Computed values

| Compound | Symmetry | System | measured | Method | Remark | Result |
|---|---|---|---|---|---|---|
| Ti4Pt3NiSi8 | No. 6 | - | - | DFT-PBE | - | density of states within about 0.4 eV of the Fermi level 0.586 states/eV per atom |
| Rb2HgBiF6 | No. 225 | - | - | WC | doubtful: it includes the strain energy of another functional's geometry | formation energy -2.2 eV per atom |
| fcc Au | - | - | volume = 16.96 Å³/atom (diffraction) | DFT-PBE | - | volume 18 Å³ per atom |
| Ba2LaTaO6 | No. 148 | - | - | DFT-PBE | - | lattice constant a 6.200 Å; lattice constant c 14.93 Å; density 6.921 g/cm³; mean distance to the nearest neighbour 2.203 Å; shortest distance from O to its first shell of neighbours 2.022 Å; longest distance from O to its first shell of neighbours 2.022 Å |
| Ga2PSb | P-4m2 | - | - | DFT (r2SCAN) | - | volume 24 Å³ per atom |
| AlB3N2P2 | P3m1 | - | - | GFN1-xTB (tight binding) | - | density of states within about 0.2 eV of the Fermi level 0.110 states/eV per atom; elastic constant C11 353.4 GPa; elastic constant C12 105.0 GPa; elastic constant C13 105.1 GPa; elastic constant C33 298.5 GPa; elastic constant C44 -45.20 GPa |
| Y2In3BAs6 | Cm | - | - | PET-OMat-S (machine-learned potential) | without LO-TO splitting | highest zone-center phonon frequency 567 cm⁻¹ |
| Cs2HgTe2 | No. 55 | in the Cs2HgSe2 lattice | - | PBE+D3(BJ) | doubtful | hole mass (harmonic mean over directions) 1.309 m_e |
| Cr3Fe3Ge2 | No. 38 | - | - | DFT-PBEsol | - | formation energy 0.0 eV per atom |
| SnSSe | - | sheet | - | PBE0@PBE | - | calculated band gap 2.3 eV |
| Na2TaNbO6 | P4/mmm | - | - | MACE-MPA-0 (machine-learned potential) | without LO-TO splitting | highest zone-center phonon frequency 883 cm⁻¹ |
| Fe2PtNi5 | No. 47 | - | - | DFT (r2SCAN) | - | density of states within about 0.2 eV of the Fermi level 0.580 states/eV per atom; spin polarisation near the Fermi level -50.54 %; largest spin moment on one atom 3.299 μB |
| Al8P2As3Sb3 | No. 156 | uniaxial strain ε = +1.2% along [0001] | - | DFT-PBE | - | energy relative to the unstrained cell 1.307 meV/atom; uniaxial stress, positive in tension 1.422 GPa |
| Ba2TiSnO6 | No. 25 | under 3 GPa | - | revPBE | doubtful | hole mass (harmonic mean over directions) 1.134 m_e |
| CaC2-type SrC2 | - | uniaxial strain ε = +3% along [001] | - | HSE06@PBE | - | calculated band gap 2.9 eV |
| Sn2TiTaO6 | No. 25 | ε_biax = +1% in the (001) plane | - | DFT (r2SCAN) | - | density of states within about 0.2 eV of the Fermi level 0.312 states/eV per atom; energy relative to the unstrained cell 1.759 meV/atom; mean in-plane stress, positive in tension 1.729 GPa |
| Zn2SnGeO6 | R3 | +2% uniaxial strain along [0001] | - | DFT (LDA) | - | volume 10 Å³ per atom |
| In4PAs2Sb | No. 160 | - | - | DFT-PBEsol | - | lattice constant a 4.343 Å; lattice constant c 42.67 Å; density 5.444 g/cm³; mean distance to the nearest neighbour 2.627 Å; shortest distance from In to its first shell of neighbours 2.556 Å; longest distance from In to its first shell of neighbours 2.814 Å |
| FeB-type HfSi | - | [001]–[010] shear strain: +4.5% | - | DFT-PBE | - | density of states within about 0.2 eV of the Fermi level 0.221 states/eV per atom |
| MgZnO2 | P3m1 | +0.8% biaxial strain in the (0001) plane | - | RPBE | - | volume 13 Å³ per atom |
| 2H-AgInO2 | P63/mmc | -3% biaxial strain in the (0001) plane | - | PET-OMAD-S+D3(BJ) (machine-learned potential) | - | energy relative to the unstrained cell 16.86 meV/atom; mean in-plane stress, positive in tension -6.571 GPa |
| TaNbAsP | No. 44 | uniaxial strain ε = -0.8% along [010] | - | DFT (r2SCAN) | - | longest distance from Ta to its first shell of neighbours 2.613 Å; mean transverse strain 0.277 % |
| C54 TiSi2 | No. 70 | ε = +3% along [001], all other strain components zero | unstrained TiSi2 (face-centred orthorhombic, Fddd): band gap = 0 eV (a metal, no gap) | DFT-PBEsol | - | calculated band gap 0.0 eV |
| CoAgCu | No. 156 | - | - | MACE-MPA-0 (machine-learned potential) | not the ground state | shear modulus (Hill average) 43.46 GPa; Young's modulus (Hill average) 116.6 GPa; elastic constant C11 217.9 GPa; elastic constant C12 113.3 GPa; elastic constant C13 63.16 GPa; elastic constant C33 197.9 GPa |